First-principles data

## cubic CsK2Sb (space group Fm-3m), at 3 GPa
hybrid DFT (HSE06) results
theoretical E_g^dir: 1.959 eV
experimental value: CsK2Sb (Fm-3m) at ambient pressure: band gap = 1.0 eV

## anatase TiO2 (space group I41/amd)
DFT (PBEsol) results
a: 3.773 Å
unit-cell edge length c: 9.565 Å
density: 3.896 g/cm3
average nearest-neighbour interatomic distance: 1.930 Å
experimental value: a = 3.785, c = 9.514 Å (anatase), density = 3.9 g/cm³ (anatase, specific gravity)

## orthorhombic PtCuAl (space group Imm2)
DFT (r2SCAN) results
density of electronic states g(E) within roughly 0.2 eV on either side of the Fermi level: 0.272 states/eV per atom
avg. Fermi velocity v_F: 9.798 10⁵ m/s

## Li2CN2 (space group I4/mmm), +1.8% shear strain between [100] and [001]
PET-MAD-S 1.6 (machine-learned potential) results
strain energy per atom: 0.119 meV atom⁻¹
shearing stress: 0.168 GPa

## rocksalt NaBr, at 6 GPa
DFT (r2SCAN) results
electron band mass: 0.30 mₑ

## rhombohedral NaInO2 (space group R-3m)
PBE+D4 results
remark: doubtful
m_h* (harmonic average over directions): 1.516 mₑ

## ZnO, at 4 GPa
DFT (PBEsol) results
(V − V_0)/V_0: -2.529 %

## tetragonal Ti2HfC3 (space group I4/mmm)
DFT (r2SCAN) results
density of electronic states g(E) within roughly 0.2 eV on either side of the Fermi level: 0.121 states/eV per atom

## Cs2PtC2 (space group P-3m1)
GW (G0W0@LDA) results
theoretical E_gap: 1.71 eV

## AlN
DFT (LDA) results
theoretical E_gap: 4.36 eV
experimental value: band gap = 6.2 eV (adamantine, 300 K)

## fluorite-type PtAl2
DFT (PBEsol) results
mean atomic volume: 17.1 Å³ per atom
experimental value: volume = 17.20 Å³/atom (diffraction)

## tetragonal Ti3NbCN3 (space group P4mm)
SevenNet-l3i5 (machine-learned potential) results
frequency of the lowest Γ-point optical mode (negative values denote imaginary frequencies): 137.0 cm⁻¹

## rhombohedral Ta2W3 (space group R-3m)
DFT (PBEsol) results
density of electronic states g(E) within roughly 0.2 eV on either side of the Fermi level: 0.402 states/eV per atom
orientationally averaged unscreened plasma frequency: 6.197 eV
ab-plane unscreened plasma frequency: 6.391 eV
Drude plasma energy ħω_p along the c axis: 5.788 eV
ρ_0λ averaged over transport directions: 10.82 10⁻¹⁶ Ω m²
ρλ figure of merit for basal-plane transport: 10.29 10⁻¹⁶ Ω m²

## cubic V (space group Im-3m)
PET-OMat-S (machine-learned potential) results
polycrystalline longitudinal sound velocity: 5.372 km s⁻¹
S-wave velocity of the polycrystalline material: 1.371 km s⁻¹
θ_D^el: 196.0 K
experimental value: longitudinal speed of sound = 6000 m/s, or 6 km/s (bcc), transverse speed of sound = 2775 m/s (polycrystal), Debye temperature = 382 K

## B3 BeTe, at 2 GPa
DFT (PBEsol) results
theoretical E_g^dir: 3.562 eV
experimental value: BeTe (zinc blende, F-43m) at ambient pressure: smallest direct gap = 4.1 eV (300 K, optical reflection)

## cubic Si4GeC3 (space group P-43m)
DFT (r2SCAN) results
theoretical E_gap: 0.00 eV